DFT results

We ran LDA on Ba2ZrSnO6 [P4/mmm] (under biaxial strain of -1.2% in the (001) plane) and found that its cell volume per atom is 14 Å3/atom.
We ran PET-OMat-S (machine-learned potential) on Ni3Fe [R-3m] and found that its cell volume per atom is 11 Å3/atom. In the lab, Ni3Fe (Pm-3m) shows a volume of 11.14 Å³/atom (diffraction).
When Sb2Te3 [R-3m] is calculated with CHGNet 0.3.0+D3(BJ) (machine-learned potential), the cell volume per atom is 32 Å3/atom. As measured, it has a volume of 31.97 Å³/atom (302 K, diffraction).
We ran PBE on Mg6SnZnSe8 [C2/m] (-2% biaxial strain in the (001) plane) and found that its cell volume per atom is 21 Å3/atom.
When TaC [F-43m] is calculated with PBE, the cell volume per atom is 14 Å3/atom. As measured, TaC (Fm-3m) has a volume of 11.04 Å³/atom (diffraction).
We ran PET-OMat-S (machine-learned potential) on CdZnW2O8 [P2] and found that its cell volume per atom is 12 Å3/atom.
When AlNiZn [Imma] (at 3 GPa) is calculated with PET-OMat-S (machine-learned potential), the cell volume per atom is 13 Å3/atom.
We ran MACE-MPA-0 (machine-learned potential) on Cu3Au5 [I4/mmm] (-2.4% uniaxial strain along [110]) and found that its cell volume per atom is 16 Å3/atom.
We ran SevenNet-0 (machine-learned potential) on IrNi3Si8 [Cmmm] and found that its cell volume per atom is 14 Å3/atom.
We ran PET-OMat-S (machine-learned potential) on Ti2AlC MAX phase [P63/mmc] (at 6 GPa) and found that its cell volume per atom is 13 Å3/atom.
When CuZr [Pm-3m] is calculated with PBEsol, the cell volume per atom is 17 Å3/atom.
When SrZr3O6 [R32] (at 5 GPa) is calculated with MACE-MPA-0+D3(BJ) (machine-learned potential), the cell volume per atom is 13 Å3/atom.